Computed values

compound & symmetry & case & method & remark & net moment [μB per atom] & experimental value \\
\hline
rhombohedral InVO3 & R3c, rhombohedral & - & revPBE & - & 0.40 & - \\
monoclinic Cs6Cr2O7 & P21/c, monoclinic & - & PBE+U & - & 0.00 & - \\
L10 FePd & - & - & PBEsol & - & 1.67 & Fe0.5Pd0.5 (alloy, Fm-3m): saturation moment per atom 1.586 μB \\
trigonal MnVCS & P3m1, trigonal & biaxial ε∥ = +2.4%, (0001) plane & PBEsol & - & 0.48 & - \\
CdVO3 & Cmcm & - & PBEsol & - & 0.20 & CdVO3 (Pnma): net moment 0.2 μB/atom (roughly, at 2 K, by SQUID magnetometry, on a polycrystal) \\
orthorhombic PtNi3 & Pmmm, orthorhombic & - & LDA & - & 0.53 & Ni0.75Pt0.25 (alloy): saturation moment per atom 0.44 μB \\
tetragonal Ce2TeS & P4/mmm, tetragonal & biaxial ε∥ = +0.5%, (100) plane & PBEsol & doubtful & 0.33 & - \\
trigonal CoPd & P3m1, trigonal & biaxial ε∥ = +1%, (11-20) plane & PBE & - & 1.06 & unstrained CoPd (Fm-3m): saturation moment per atom 1.16 μB (extrapolated to 0 K and infinite field, magnetic induction) \\
Na4MnSiF12 & R-3m & - & optB86b-vdW & - & 0.17 & - \\
Heusler MnNi2Ge & Fm-3m & at 2.5 GPa & SCAN & - & 1.07 & - \\
MnSeO4 & Cmcm & spins alternating (001) planes & r2SCAN0 & - & 0.00 & - \\
monoclinic Sr2Fe2F9 & P21, monoclinic & - & PBE+U & - & 0.08 & - \\